Simulation summary

zinc metavanadate [I4/mmm, No. 139] by DFT-PBE => magnetic moment 0.00 Bohr magnetons per atom
Re2HgO8 [P-3, No. 147] by r2SCAN+rVV10 => calculated density 6.13 g/cc, cohesive energy 5.06 eV per atom [experimental value: Re2HgO8 (phase not stated): density = 6.95 g/cm³]
Bi2TeSe2 [P3m1, No. 156] by DFT-HSE06 => theoretical electronic band gap 0.93 eV [experimental value: Bi2TeSe2 (alloy, R-3m): band gap = 0.25 eV (ARPES at 10-80 K)]
calcium manganate [R-3c, No. 167], double counting: following, kelvin: 600 by PBEsol+DMFT at 600 K => magnetic-ion character at the poorer band edge in DMFT, set to 0 if gapless or if a wide band determines the gap 65 %